When a 2D sheet of lanthanum iodide (LaI$_3$) (Cmcm, #63) (2 layers) is calculated with HSE06+D3(BJ), the calculated band gap is 2.87 eV. In experiments on bulk LaI3 (Cmcm), the band gap is 3.3 eV.
When a hydrogen atom occupying an oxygen lattice site (site 3 of 3) in tantalum oxide (Ta$_2$O$_5$) (Cmmm, #65) (10% H) is calculated with r²SCAN, the lattice constant a is 3.884 Å, the lattice constant b is 12.89 Å, the lattice constant c is 3.848 Å, the mean distance from the doped site to its 2 nearest neighbours is 1.918 Å and the change in volume per atom is -0.191 %.
We ran optPBE-vdW on an indium atom occupying a tungsten lattice site in tetragonal O$_3$W (P4/ncc, #130) (1 in 8) and found that its substitution energy is 8.90 eV.
When TaMo4 (I4/mmm) is calculated with HSE06, the density of states within about 0.4 eV of the Fermi level is 0.346 states/eV per atom.
When Pr2Pt2In (P4/mbm) is calculated with HSE06, the density of states within about 0.2 eV of the Fermi level is 0.411 states/eV per atom, the spin polarisation near the Fermi level is 8.39 % and the largest spin moment on one atom is 1.996 μB.
When Mg substituting for Pd in PdSe2 (Pa-3) (1 in 8) is calculated with HSE06, the substitution energy is -1.60 eV.
When vanadium indium boride (V$_5$InB$_2$) (Immm, #71) is calculated with r²SCAN, the density is 6.328 g/cm³, the mean distance to the nearest neighbour is 2.227 Å, the lattice constant a is 3.245 Å, the lattice constant b is 5.619 Å, the lattice constant c is 11.26 Å and the mean distance from B to its 7 nearest neighbours is 2.179 Å.
We ran r²SCAN on a neutral Si vacancy (site 1 of 5) in Si5Ge3Sn2 (Imm2) (30-atom cell) and found that its mean outward shift of the defect site's first shell of neighbours is -0.275 Å and its largest shift of a host atom is 0.412 Å.
We ran PBEsol on neutral interstitial titanium in intermetallic Ti$_5$Co$_3$ (P6$_3$/mcm, #193) (32-atom cell) and found that its density of states within about 0.4 eV of the Fermi level is 0.989 states/eV per atom.
When a (110)-oriented surface of intermetallic MoRh$_3$Al$_2$ (P4/mmm, #123) (8.1 Å film) is calculated with r²SCAN, the work function is 4.70 eV.
We ran r²SCAN on intermetallic Ru$_8$PtRh$_3$ (P1, #1) (close pair) and found that its density of states within about 0.4 eV of the Fermi level is 0.968 states/eV per atom and its interaction energy of the pair (negative for attraction) is -0.025 eV.
We ran PBEsol on a (010)-oriented surface of ordered LaP$_{0.2}$As$_{0.8}$ (Immm, #71) (6.1 Å film) and found that its density of states within about 0.2 eV of the Fermi level is 0.073 states/eV per atom.